ordered Cd0.8Zn0.2S0.2Se0.8 [R3m, no. 160] by HSE06 -> calculated band gap 1.60 eV
GaPbIO6 [P312, no. 149], biaxially strained by +1% in the (0001) plane, cell otherwise fixed by PBEsol -> static dielectric constant 19.2
LaNiSiN [P4/nmm] by rSCAN -> density of states within about 0.2 eV of the Fermi level 0.458 states/eV per atom
Co4AlIn2Ge [Pmmm, no. 47] by GAM -> net magnetic moment 0.30 μB/atom
InBi [P4/nmm], +2.25% shear strain between [100] and [001] by optB88-vdW (remark: doubtful) -> density of states within about 0.2 eV of the Fermi level 0.298 states/eV per atom
Ti2FeIr2PdAl2 [P-4m2, no. 115] by HSE12s (remark: doubtful) -> volume 14.2 Å³/atom
LiIn3P2Se2 [P-4m2, no. 115] by OFR2 -> formation energy -0.63 eV/atom
CaLaNiCu [Amm2] by PBEsol (remark: without LO-TO splitting) -> highest zone-center phonon frequency 185 cm-1
Zr2IrNi3 [R-3m, no. 166] by r2SCAN -> volume 14.5 Å³/atom
NaAgPo [P4/nmm, no. 129] by M06-SX -> calculated smallest direct gap 0.370 eV
Cd2LaZn3 [P6/mmm], on the lattice of Mg2LaZn3 by M06-SX -> calculated band gap 0.00 eV
La2PtCuC [P4/mmm, no. 123] by PBEsol -> bulk modulus 97 GPa
MgCd2S2Se [I-4m2], +0.8% biaxial strain in the (001) plane by PBEsol (remark: without LO-TO splitting) -> highest zone-center phonon frequency 336 cm-1
Na2TlInBr4 [P2/m], +1.5% uniaxial strain along [100] by HSE06 -> calculated band gap 3.31 eV
LaCd [Cmcm] by r2SCAN -> density of states within about 0.2 eV of the Fermi level 1.041 states/eV per atom, mean Fermi velocity 3.337 10⁵ m/s, Drude plasma energy (mean over directions) 3.708 eV, resistivity times mean free path, ρλ (mean over directions) 14.92 10⁻¹⁶ Ω m²
Na2InGaSe4 [I-42m] by PBEsol -> lowest optical phonon at the zone centre (negative if imaginary) 47.25 cm⁻¹
ordered In0.75Ga0.25Se0.5S0.5 [R3m, no. 160], +1.5% [11-20] uniaxial strain by rVV10 -> lowest optical phonon at the zone centre (negative if imaginary) 19.95 cm⁻¹
Ta4CoP [I422, no. 97] by PBEsol -> density of states within about 0.2 eV of the Fermi level 0.549 states/eV per atom, shear modulus (Hill average) 138.0 GPa, Young's modulus (Hill average) 349.4 GPa, elastic constant C11 423.7 GPa, elastic constant C12 173.3 GPa, elastic constant C13 153.2 GPa
AlP [I4mm] by HSE06 -> calculated band gap 0.00 eV; vs experiment: AlP (F-43m): band gap 2.5 eV
HgIn2Te2Se2 [P2] by HSE12 -> calculated band gap 1.43 eV
BeCd4S5 [I-4, no. 82], under 2 GPa pressure by HISS+SOC -> calculated smallest direct gap 3.139 eV
ordered GaAs0.4Sb0.6 [R3m, no. 160] by PBEsol (remark: doubtful) -> lattice thermal conductivity along the c axis at 300 K 13.40 W/(m K)
ordered MgSe0.25Te0.75 [R3m, no. 160] by MACE-MPA-0 (machine-learned potential) -> volume 32.4 Å³/atom
CsKMgSe2 [I-4m2, no. 119] by vdW-DF3-opt2 -> formation energy -1.04 eV/atom